Computed values

crystal & space group & system & functional & remark & calculated min. direct gap [eV] & lab value \\
\hline
monoclinic InN₆Sc₅ & C2/m & - & HSE03 & - & 1.379 & - \\
rhombohedral Pb₂SeTe & R3̄m & - & HSE06 & - & 0.895 & PbSe0.5Te0.5 (alloy, Fm-3m): band gap 0.3 eV (300 K, optical gap) \\
tetragonal BrClCsTl & P4mm & (110) slab, 6.9 Å film & HSE06@PBE & - & 4.459 & - \\
monoclinic BaSSe & Cc & (010) slab, 4.9 Å film & PBE0@PBE & - & 3.532 & - \\
K2AgTaS4 & Fddd & (010) surface, 16.9 Å film & LDA & - & 1.786 & - \\
monoclinic GeRu₂Si & P2₁ & - & optB86b-vdW & - & 0.284 & RuSi0.5Ge0.5 (alloy, P213): band gap 0.2 eV (electrical transport) \\
rhombohedral bismuth antimonide & R3m & (112̄0) slab, 8.9 Å film & rSCAN & - & 0.414 & - \\
elemental silicon-III & - & (001) slab, 10.0 Å film, hydrogen-capped & rev-vdW-DF2 & - & 0.546 & bulk Si (BC8, Ia-3): band gap 0.03 eV (direct) \\
monoclinic GeN₄Si₂ & P2₁/m & - & HSE06@PBE & - & 5.367 & - \\
rhombohedral GeSb₂Se₂Te₂ & R3m & - & TPSS & - & 0.245 & - \\
tetragonal tungstia & P4/ncc & (100) slab, 5.2 Å film & r²SCAN+rVV10 & - & 3.234 & bulk WO3 (P21/c): smallest direct gap 3.5 eV (direct optical gap, photoelectrochemical) \\
trigonal trimagnesium dibismuthide & - & (112̄0) slab, 4.7 Å film & PBE & - & 1.031 & - \\
Sb4Se3Te3 & Pm & - & PBE+D3(BJ) & doubtful: the gap is so narrow that the bands may be crossed or inverted & 0.104 & - \\
rhombohedral dicesium oxide & R3̄m & (112̄0) slab, 10.7 Å film & LDA & - & 0.534 & bulk Cs2O (R-3m): smallest direct gap 2.2 eV (powder, 4.2 K, optical absorption) \\
gamma-NOTa & - & - & PBE0@PBE & - & 4.385 & smallest direct gap 2.59 eV (powder, optical) \\
rhombohedral sodium yttrium chloride & R3̄ & (112̄0) slab, 10.5 Å film & HSE06@PBE & - & 5.929 & - \\